HSE06 predicts that Al4GeTe4 in I-4 has a calculated minimum direct band gap of 2.58 eV and a calculated energy gap including spin-orbit interaction of 1.99 eV. r2SCAN predicts that Ca2GaPN4 in I-4 has a formation enthalpy of -1.07 eV/atom. r2SCAN gives interstitial Be in trigonal Fe7 Ni2 in P-3m1, No. 164 a Be–host binding energy for a single guest atom of -2.49 eV, a volume change on inserting one Be atom of 11.0 Å³ and a net cell magnetic moment change ΔM for one added Be atom of -0.72 μB. r2SCAN predicts that tetragonal Nb1 Ti2 Zn1 in I4/mmm, No. 139 has a crystal density of 6.42 g/cm^3, an E_hull (compound itself excluded from the hull) of 55 meV atom⁻¹, a cohesive energy of the solid of 4.40 eV/atom and a density of states at the Fermi level of 0.85 per eV per atom. r2SCAN gives the (112) surface of CeAuAl3 in I4mm a r2SCAN-calculated oxygen adsorption energy ΔE_O of -2.287 eV, an adsorption energy of OOH calculated with the r²SCAN functional of 1.92 eV and a ΔE(O*) − ΔE(OOH*) computed with r2SCAN of -4.20 eV. r2SCAN gives MnP-type RuAs a formation enthalpy of -0.31 eV/atom. r2SCAN+rVV10 predicts that orthorhombic Bi1 Gd1 Se3 in Pnma, No. 62 has an electron effective mass for density of states calculations of 2.48 m_e, a DOS effective mass md* for holes of 1.49 m_e, a minimum CB to CB+1 separation ΔE_min around the CBM of 0.00 eV, an electron effective mass in the lightest direction of 1.04 m_e, a m*e along the heaviest axis of 1.51 m_e and an energy of the lowest opposite-spin conduction state above the conduction band minimum of 0.00 eV. r2SCAN gives orthorhombic Al1 Cu6 Ge1 in Pmm2, No. 25 a formation enthalpy of -0.09 eV/atom. r2SCAN+rVV10 gives monoclinic K1 Nb1 Nd2 O6 in C2/m, No. 12 a formation enthalpy of -3.29 eV/atom. r2SCAN gives an orthorhombic C2 W1 Y1(102) slab in Pnma, No. 62 an E_vac − EF of 3.27 eV. r2SCAN+rVV10 predicts that a monoclinic Hg1 Se2 Te1(012) slab in P21/c, No. 14 has a surface formation energy of 0.34 J/m². Experimentally, Mn2Te3O8 (C2/c) has a volume of 15.67 Å³/atom (diffraction). r2SCAN+U gives spiroffite (Mn2Te3O8) an average volume per atom of 15.9 A^3/atom. r2SCAN predicts that rhombohedral Cu5 Rh3 in R-3m, No. 166 has a K0 of 196 GPa. the study of a defect (r2SCAN, against HSE06's band edges) predicts that interstitial H in rhombohedral In2 Mg1 N2 in R-3m, No. 166 has an E_f(defect) at EF = (EV + EC)/2 for the most favorable chemical potentials of 0.25 eV. r2SCAN predicts that the (201) surface of W2Ga5 in P4/mbm has a r2SCAN energy change on adsorption of H2O without dissociation of -0.76 eV. r2SCAN+rVV10 predicts that monoclinic Sb1 Se4 Te1 in P2/m, No. 10 has a surface energy γ of the lowest-energy face in its most stable termination of 0.18 J/m² and a work function ϕ of the energetically favoured termination of the easiest-to-form crystal face of 5.39 eV. the study of adsorption in HSE06+D4 (starting from r2SCAN's structures) gives a monoclinic O6 Pb1 Ti2(10-1) slab in C2/m, No. 12 a ΔE_ads(OH) at the HSE06-D4 level of 1.092 eV. r2SCAN (on a learned potential's structures, which DFT didn't relax again where its forces were small, with any size correction from that potential's own relaxations) predicts that tetragonal O6 Sn2 Ti1 in P42/mnm, No. 136 has a copper interstitial migration energy along the most favorable pathway of 0.622 eV. r2SCAN gives a triclinic Cu1 Gd3 O6(1-10) slab in P-1, No. 2 a surface formation energy of 0.91 J/m². HSEsol gives Be8Cd7PbGe16P32 in I-4 a calculated energy gap including spin-orbit interaction of 0.38 eV, a crystal density of 4.27 g/cm^3 and an E_hull (compound itself excluded from the hull) of 74 meV atom⁻¹. r2SCAN gives a rhombohedral Sn4 Ti6 Zr1(02-21) slab in R-3m, No. 166 a r2SCAN-calculated hydrogen adsorption energy ΔE_H of -1.30 eV, an adsorption energy of OH calculated with the r²SCAN functional of -2.721 eV and a ΔE(H*) − ΔE(OH*) computed with r2SCAN of 1.42 eV. r2SCAN gives Nb2Cr4Si5 in Ibam (no spin) a crystal density of 6.30 g/cm^3, a cohesive energy of the solid of 4.94 eV/atom and a density of states at the Fermi level of 0.78 per eV per atom. r2SCAN, for its lowest face predicts that cubic Nb1 W3 in Fm-3m, No. 225 has a surface energy of 3.27 J/m² and an electron work function of 4.69 eV. HSE06 gives AgTi2(PO4)3 in R-3c a calculated minimum direct band gap of 3.75 eV and a calculated energy gap including spin-orbit interaction of 3.65 eV. r2SCAN predicts that monoclinic Ba2 S8 Sn3 in C2/m, No. 12 has a crystal density of 4.07 g/cm^3, an E_hull (compound itself excluded from the hull) of 56 meV atom⁻¹ and a cohesive energy of the solid of 3.94 eV/atom. r2SCAN gives orthorhombic Ca3 Ge3 Pt2 in Cmcm, No. 63 a shear modulus μ of 38 GPa and a Young's modulus of 99 GPa. r2SCAN gives tetragonal Eu1 In1 Li4 in I4/mmm, No. 139 a crystal density of 2.96 g/cm^3, an E_hull (compound itself excluded from the hull) of 190 meV atom⁻¹, a cohesive energy of the solid of 1.85 eV/atom and a density of states at the Fermi level of 0.56 per eV per atom. r2SCAN predicts that orthorhombic Cd1 O4 Sc2 in Pnma, No. 62 has an average volume per atom of 11.7 A^3/atom. r2SCAN predicts that Ga2SiS in I-42d has an effective static dielectric constant seen by a point charge of 13.9. r2SCAN+rVV10 predicts that hexagonal Ce1 Zn5 in P6/mmm, No. 191 has a calculated VBM–CBM gap of 0.00 eV. an estimate of Ce³⁺'s light (PBEsol ΔSCF and a learned potential's force constants) gives orthorhombic B4 O7 Sr1 in Pmn21, No. 31 an estimated Ce³⁺ Stokes shift of 0.24 eV and an est. emission FWHM per band (Ce³⁺ doublet, 300 K) of 213 meV. r2SCAN+rVV10 gives tetragonal Ag1 Al1 Hg2 S4 in I-42m, No. 121 a crystal density of 5.95 g/cm^3, an E_hull (compound itself excluded from the hull) of 27 meV atom⁻¹ and a cohesive energy of the solid of 3.12 eV/atom.